Task: estimate the r²SCAN result for NaScBi2O6 [R3, no. 146].
Answer: volume 14.1 Å³/atom

Task: estimate the r²SCAN result for YbMn2Ge2 [I4/mmm, no. 139] (under biaxial strain of +1.6% in the (001) plane) (remark: not the ground state; 4f moments left out).
Answer: density of states within about 0.2 eV of the Fermi level 0.379 states/eV per atom, spin polarisation near the Fermi level 1.61 %, largest spin moment on one atom 3.867 μB, energy relative to the unstrained cell 3.382 meV/atom and mean in-plane stress, positive in tension 1.911 GPa
In experiments on YbMn2Ge2 (I4/mmm), the ordered moment is 3.03 μB (for Mn, at 10 K, by neutron diffraction, on a powder).

Task: estimate the HSE06 result for CsKMoOF5 [Imm2, no. 44] (under biaxial strain of +2% in the (010) plane).
Answer: lattice constant a 6.503 Å, lattice constant b 6.244 Å, lattice constant c 9.445 Å, density 3.281 g/cm³, mean distance to the nearest neighbour 2.130 Å and shortest distance from Cs to its first shell of neighbours 3.146 Å

Task: estimate the TASK result for PbSiGe6 [I-4, no. 82] (under biaxial strain of -2.25% in the (110) plane) (remark: doubtful: the gap is so narrow that the bands may be crossed or inverted).
Answer: calculated band gap 0.12 eV

Q: What does HSE06 give for ordered TiIn0.5Al0.5 [P4/mmm, no. 123] (under biaxial strain of +0.8% in the (100) plane)?
A: The calculated band gap is 0.00 eV.

Task: estimate the GGA-PBEsol result for Pd5In2 [Cccm, no. 66].
Answer: volume 16.4 Å³/atom

Task: estimate the PET-OMat-S (machine-learned potential) result for V5Ag7 [C2/m, no. 12].
Answer: energy of formation 0.35 eV/atom

Task: estimate the CHGNet 0.3.0 (machine-learned potential) result for tetragonal scheelite BiVO4 [I41/a, no. 88].
Answer: volume 13.2 Å³/atom
Experiment gives BiVO4 (Pbcn) a volume of 13.46 Å³/atom (diffraction).